Computed values

* intermetallic Pd7In [I4/mmm], under uniaxial strain of +1% in the [100] direction: PBEsol average volume per atom 15.1 Å3/atom
* PdNb2S4Se2 [C2/m]: r2SCAN+D3(BJ) avg. distance from Se to its 3 NNs 2.566 angstrom
* gallium niobium oxide (GaNbO4) [F-43m]: r2SCAN (remark: doubtful) CBM effective mass 0.83 mₑ
* indium gallium aluminum arsenide (InGaAlAs3) [Cc]: HSE06 calculated Eg 1.45 eV
* SrCd3O4 [Pm-3m]: PET-MAD-S 1.6 (machine-learned potential) (remark: without LO-TO splitting) highest Γ-point phonon frequency 443 cm-1
* intermetallic SrCaAu2Ga2 [P-3m1]: WC average volume per atom 22.7 Å3/atom
* Au2TeS [Cmc21]: HSE06 mean density of states in a window of roughly ±0.2 eV centred on EF 0.209 states/eV per atom
* Al4AsSbBi2 [P2/m]: LDA E_form 0.01 eV atom⁻¹
* intermetallic Au3CuAg2 [C2/m]: WC mean density of states in a window of roughly ±0.2 eV centred on EF 0.268 states/eV per atom
* intermetallic VCo3Al2 [P4/mmm], under uniaxial strain of +2.4% in the [001] direction: PBEsol wavenumber of the lowest-lying optical phonon at the Brillouin zone centre (negative if imaginary) 153.0 cm-1
* Y4OS3 [Cmmm]: HSE06 E_form -2.28 eV atom⁻¹
* Zn3SeTe2 [Pmm2]: r2SCAN CBM effective mass 0.12 mₑ
* zirconium sulfide (ZrS2) [R-3m]: rVV10+SOC calculated Eg (direct) 1.482 eV
* Al2GaB2P5 [Cm]: HISS hole effective mass (harmonic mean over directions) 0.416 mₑ, Voigt–Reuss–Hill shear modulus 82.85 GPa, VRH-averaged elastic modulus E 201.0 GPa, max. Γ phonon freq. (computed cell) 732.6 cm-1, energy relative to the composition-weighted average of Al3B2P5 and Ga3B2P5 in their Imm2 forms -1.398 meV per atom, Poisson's ratio (Hill) 0.213
* ferroelectric LiNbO3 [R3c]: PET-OMat-S (machine-learned potential) average volume per atom 11.1 Å3/atom; vs lab value: volume = 10.55 Å³/atom (diffraction)
* intermetallic W3Ag [Pm-3m]: MS0 average volume per atom 15.6 Å3/atom
* Si2Ge3C [Imm2]: LDA average volume per atom 17.2 Å3/atom
* intermetallic ZrRuNiIn [F-43m]: PBEsol wavenumber of the lowest-lying optical phonon at the Brillouin zone centre (negative if imaginary) 152.3 cm-1
* Y2Se2Te [P-3m1]: r2SCAN-L hole effective mass (harmonic mean over directions) 0.345 mₑ
* half-Heusler ZrRhBi: PET-OMat-S (machine-learned potential) average volume per atom 22.3 Å3/atom
* W2IrNi [Pmm2], +1.5% uniaxial strain along [100]: PBEsol mean density of states in a window of roughly ±0.2 eV centred on EF 0.637 states/eV per atom, ⟨vF⟩ 4.305 10⁵ m/s, E_strain 4.400 meV per atom, σ_uniaxial (tensile > 0) 6.873 GPa
* ZnHfS2O [Cc]: r2SCAN+D3(BJ)-ATM E_form -1.88 eV atom⁻¹
* bct In, under uniaxial strain of -0.8% in the [110] direction: HSE06 calculated Eg 0.00 eV; vs lab value: unstrained In (I4/mmm): band gap = 0 eV (a metal, no gap)
* Hf3TiRh2 [P4mm], -2.25% biaxial strain in the (001) plane: SCAN average volume per atom 17.1 Å3/atom